Simulation summary

Calculations on Mg13Cd4In2Te18 in Pmm2 with DFT (r2SCAN) yield a theoretical least direct gap of 1.05 eV. With DFT (r2SCAN), we obtain for Y2ZrSi2 in P4/mbm a largest atomic moment of 0.84 μB, a magnetisation of 0.00 T, a size of the spin polarisation at Fermi level of 0.00 % and a lead of parallel spins over the best other order of -31 meV per magnetic atom. With GW (G0W0@r2SCAN), we obtain for leiteite (ZnAs2O4) (start: r²SCAN) a theoretical band gap of 5.88 eV. Calculations on Sn3Ge (0 0 1) in I-42d with DFT (r2SCAN) yield an adsorption energy of whole NH3 in r2SCAN of -0.80 eV. Calculations on Ba7Hf6Nb2O24 in R-3m with hybrid DFT (HSE06) yield a magnetic moment of 0.00 μB/atom. When MgB2 (P6/mmm) is measured, the volume is 9.68 Å³/atom (diffraction). Calculations on AlB2-type MgB2 in P6/mmm with revTPSS yield a volume of 9.5 Å³/atom. Calculations on SrY2Ge4O12 (1 1 1) in P4/nbm with DFT (r2SCAN) yield a surface energy of 1.14 J/m2. With r2SCAN+rVV10, we obtain for K3Mg2F7 in I4/mmm a formation energy of -3.52 eV/atom. Calculations on CdZn6Si42P6 in P-31m with r2SCAN+rVV10 yield a density of 2.63 g/cm³, an energy above competing phases of 66 meV/atom and a cohesive energy of 4.29 eV/atom. With DFT (r2SCAN), we obtain for the (01-11) face of ZnH(OH) in P3m1 a surface energy of 0.31 J/m2. Calculations on Ni2GeO4 in Imma with r2SCAN+U yield a magnetic moment of 0.00 μB/atom. Calculations on SrLaMgSbO6 (1 1 -1) in Pc with DFT (r2SCAN) yield a surface energy of 1.48 J/m2. With HSE06, as a correction to r2SCAN+rVV10, we obtain for CsLiWS4 (1 0 0) in I-4 (against: water) an ionisation energy by HSE06 of 6.74 eV and an electron affinity by HSE06 of 3.94 eV. With DFT (r2SCAN), we obtain for B33 HfPt a density of 16.72 g/cm³, an energy above competing phases of -141 meV/atom, a cohesive energy of 7.28 eV/atom and a states at Fermi level of 0.40 per eV per atom. With DFT (r2SCAN), we obtain for MnRh2ZnSb in I4/mmm a volume of 16.4 Å³/atom. Calculations on Sr10GaGe5 in I422 with DFT (r2SCAN) yield a magnetic moment of 0.05 μB/atom.